{"compound": "Ge5S2Se2Te", "space_group": "R-3m", "method": "PET-OMat-S (machine-learned potential)", "formation energy per atom [eV per atom]": -0.16}
{"compound": "rhombohedral Al1 As1 Ga1 Sb1", "space_group": "R3m, rhombohedral", "system": "(0001) in-plane biaxial strain of +3%, no out-of-plane cell relaxation", "method": "HSE06@PBE", "calculated minimum direct band gap [eV]": 0.718}
{"compound": "monoclinic In2 N5 Sc3", "space_group": "C2/m, monoclinic", "method": "DFT (PBEsol)", "remark": "doubtful: the differences between the cells may be largely numerical noise or rounding", "hole effective mass (harmonic mean over directions) [m₀]": 0.498}
{"compound": "monoclinic Mo4 S10 W1", "space_group": "Cm, monoclinic", "system": "(100) plane strained biaxially by +1%", "method": "GFN1-xTB (tight binding)", "average volume per atom [Å³ per atom]": 17.7}
{"compound": "Cs2Sn2Cl3I3", "space_group": "P-4m2", "method": "DFT (PBE)", "average volume per atom [Å³ per atom]": 43.9}
{"compound": "monoclinic WO3", "space_group": "P21/c", "system": "-1% uniaxial strain along [010]", "method": "DFT (PBEsol)", "longest W bond length in the first coordination shell [angstrom]": 2.105, "mean transverse strain ε_trans [%]": -0.093}
{"compound": "tetragonal Cd1 Pb3 S2 Te2", "space_group": "P4/mmm, tetragonal", "method": "MACE-MPA-0 (machine-learned potential)", "lowest q = 0 optical phonon frequency ν_opt (minus sign if imaginary) [cm-1]": -95.94}
{"compound": "Ga4GeTe7", "space_group": "P-3m1", "system": "on the lattice of Sc4GeTe7", "method": "HSE06 hybrid DFT", "calculated band gap Eg [eV]": 0.00}
{"compound": "CuPt-ordered InGaP2", "system": "(10-10) plane strained biaxially by -1.2%", "method": "DFT (PBE)", "strain energy [meV/atom]": 3.067, "average in-plane stress (σxx + σyy)/2 (tensile > 0) [GPa]": -1.696}
{"compound": "t-Se", "system": "-1.5% axial strain in the [11-20] direction", "measured": "unstrained Se (P3121): volume = 26.10 Å³/atom (diffraction)", "method": "r2SCAN+D3(BJ)", "average volume per atom [Å³ per atom]": 26.8}
{"compound": "tetragonal O3 Pb1 Zr1", "space_group": "P4mm, tetragonal", "method": "WC", "remark": "without LO-TO splitting", "ω_max(Γ) [cm-1]": 567}
{"compound": "orthorhombic Cd1 Te3 Zn2", "space_group": "C2221, orthorhombic", "method": "PET-OMAD-S+D3(BJ) (machine-learned potential)", "remark": "without LO-TO splitting", "ω_max(Γ) [cm-1]": 202}